* beta-pyrochlore CsOs2O6: SCAN spin moment of Os 0.60 μB
* β-pyrochlore RbOs2O6: r2SCANh spin moment of Os 0.88 μB
* C14 LaOs2: DFT (r2SCAN) spin moment of Os 0.00 μB
* hexagonal Laves phase YOs2: PBE+D3 spin moment of Os 0.00 μB
* ScOs2 (P6_3/mmc): hybrid DFT (HSE06) spin moment of Os 0.00 μB
* NaOsO3 (Pnma): vdW-DF2 spin moment of Os 0.89 μB; vs expt.: ordered moment 1 μB (perovskite, for Os)